DFT results

formula, symmetry, experiment, theory, E_form [eV/atom]
CdMg3S4, "I-42m, no. 121", -, HSEsol, -1.4
OsK3N3, "R-3c, no. 167", -, r2SCAN+rVV10, -0.2
AuAg2Rb3P2, "C2/m, no. 12", -, r2SCAN, -0.5
rocksalt lanthanum antimonide, -, "formation enthalpy = -261.1 kJ/mol (300 K, direct-reaction isoperibol calorimetry)", r2SCAN, -1.5
Ce2LaCsBr10, "I4/mmm, no. 139", -, r2SCAN+U, -2.2
Ta2TeSe2S, P3m1, -, rev-vdW-DF2, -0.8
I3Cl, "P-1, no. 2", -, r2SCAN+D4, -0.1
NaTeO2Cl, "P2_1/m, no. 11", -, HSE06, -1.3
AlHTe, "Pnnm, no. 58", -, HSE06, -0.3
PdSe4Cl2, "I4mm, no. 107", -, r2SCAN+rVV10, -0.3
FeVF6, R-3, -, r2SCAN, -3.0
potassium pyrovanadate (K4V2O7), "C2/m, no. 12", -, r2SCAN, -2.4
PdHgRb2Cl6, "I4/mmm, no. 139", -, r2SCAN+rVV10, -1.4
InTiB, "P6_3/mmc, no. 194", -, r2SCAN, -0.6
potassium nickel trichloride (KNiCl3), "Imma, no. 74", -, r2SCAN+rVV10, -1.6
HgRbCs2F5, "Pmc2_1, no. 26", -, r2SCAN, -2.5
CsY2Au2, I4/mmm, -, PBE, -0.3
palladium(III) oxide (Pd2O3), "Cmmm, no. 65", -, PBE, -0.4
YAsSe, "Pnma, no. 62", -, r2SCAN, -1.7
MnRhAs, P4/nmm, -, r2SCAN, -0.5
BiMnO5As, "P-1, no. 2", -, r2SCAN+rVV10, -1.6
ZnRh3, "Pm-3m, no. 221", -, PBE, -0.1
CuBa2NaO3, "P4/mmm, no. 123", -, r2SCAN, -2.0
Ce3GeSi5, "P-62m, no. 189", -, PBE, -0.6
La4Ga9Ge, Amm2, -, PBEsol, -0.7
rubidium cobalt trichloride (RbCoCl3), "P6_3/mmc, no. 194", -, r2SCAN+U+rVV10, -1.6
potassium fluorosilicate (K2SiF6), "P-3m1, no. 164", K2SiF6 (Fm-3m): formation enthalpy = -2956 kJ/mol (298 K), r2SCAN0, -3.5
TaCsSe3, "P6_3/mmc, no. 194", -, r2SCAN+rVV10, -1.2
ZnSiAsP, I212121, -, r2SCAN+rVV10, -0.3
PtRb2As2, "Cmmm, no. 65", -, PBE, -0.4
K5As2, R-3m, -, r2SCAN+rVV10, -0.5
VPSe3, C2/m, -, r2SCAN+rVV10, -0.6